Computed values

We ran DFT (r2SCAN) on Ti₂NbC₂ (R3̄m) and found that its formation energy is -0.78 eV/atom.

When GeB2Se5 (Pbcn) is calculated with r2SCAN+rVV10, the formation energy is -0.19 eV/atom.

When Tc₄GeAs₃ (R3) (spin-paired calculation) is calculated with DFT (r2SCAN), the formation energy is -0.18 eV/atom.

When ZrB₃ (P6₃/mmc) is calculated with DFT (r2SCAN), the formation energy is -0.40 eV/atom.

We ran DFT (r2SCAN) on KFeO2 (R3) and found that its formation energy is -1.71 eV/atom. When KFeO2 (Pbca) is measured, the formation enthalpy is -691 kJ/mol (298 K, thermochemical tables).

We ran DFT (r2SCAN) on Ba₂CuInS₄ (P4̄m2) and found that its formation energy is -1.45 eV/atom.

When MgHf2O5 (Cmcm) is calculated with DFT (r2SCAN), the formation energy is -3.55 eV/atom.

When Mg₂(SO₄)S (I4̄2d) is calculated with r2SCAN+rVV10, the formation energy is -1.94 eV/atom.

We ran r2SCAN+U on RuVO₄ (I4₁md) and found that its formation energy is -1.86 eV/atom.

We ran r2SCAN+rVV10 on BiP₂O₆F (P4₂/mcm) and found that its formation energy is -2.07 eV/atom.

When beta-indium sulphide is calculated with r2SCANh, the formation energy is -0.79 eV/atom. In the lab, it shows a formation enthalpy of -355.8 kJ/mol, or -0.7375 eV/atom (298 K).

We ran r2SCAN+U+rVV10 on BiTiO₃ (Pnma) and found that its formation energy is -2.27 eV/atom.

When L21 TiMnCo₂ is calculated with DFT (r2SCAN), the formation energy is -0.38 eV/atom.

We ran DFT-PBEsol on Cr₈IrC₇ (P6̄m2) and found that its formation energy is -0.15 eV/atom.

When PtGaAlO₅ (P2/c) is calculated with DFT (r2SCAN), the formation energy is -1.89 eV/atom.

We ran r2SCAN+rVV10 on InSbO3 (Pna21) and found that its formation energy is -1.63 eV/atom.

When ZnMo₂O₅ (Cm) is calculated with DFT (r2SCAN), the formation energy is -1.97 eV/atom.

When CuGaO₂ (copper gallium oxide) (P6̄m2) (spin-paired calculation) is calculated with r2SCAN+U, the formation energy is -1.20 eV/atom.

When Ca4BiSbTe (I212121) is calculated with optB86b-vdW, the formation energy is -1.24 eV/atom.

When GaNbSbO₅ (C2/c) is calculated with r2SCAN+rVV10, the formation energy is -2.21 eV/atom.

When NiSc2O5 (P42/mbc) is calculated with r2SCAN+U, the formation energy is -2.67 eV/atom.

We ran DFT (r2SCAN) on InVO₄ (indium vanadate) (P2₁) and found that its formation energy is -2.12 eV/atom.

We ran r2SCAN+U on YNiNbO₅ (Pbam) and found that its formation energy is -2.83 eV/atom.

When Cu₂₀Zn₃Be₇O₄₀ (I4̄m2) is calculated with DFT (r2SCAN), the formation energy is -1.10 eV/atom.

When KNiO2 (P41212) is calculated with hybrid DFT (HSE06), the formation energy is -1.22 eV/atom.

We ran r2SCAN+rVV10 on C₄P₂F₁₂ (P1̄) and found that its formation energy is -1.54 eV/atom.

We ran r2SCAN+U on Mn2FeOsO6 (R3) and found that its formation energy is -1.70 eV/atom.

We ran r2SCAN+rVV10 on YCr₂As₃ (P2₁/m) and found that its formation energy is -0.84 eV/atom.

We ran hybrid DFT (HSE06) on Al₆WO₁₂ (R3̄) and found that its formation energy is -2.89 eV/atom.

When CaNiScO₄ (P2₁/c) is calculated with r2SCAN+U, the formation energy is -2.69 eV/atom.

We ran r2SCAN+rVV10 on Fe₃PtB₂ (Amm2) and found that its formation energy is -0.22 eV/atom.

We ran HSE06+D3 on Ti₈OsCu₂Te (Cmcm) and found that its formation energy is -0.34 eV/atom.